PBEsol run on LiMnAu4Zn2 intermetallic [#123] (remark: not the ground state) finished: net spin moment = 0.5 μ_B/atom
PET-OMAD-S (machine-learned potential) run on AsSe3Tl3 [#160], +1.5% uniaxial strain along [1-100] finished: mean atomic volume = 28 Å³ per atom [expt.: unstrained AsSe3Tl3 (R3m): volume = 28.50 Å³/atom (diffraction)]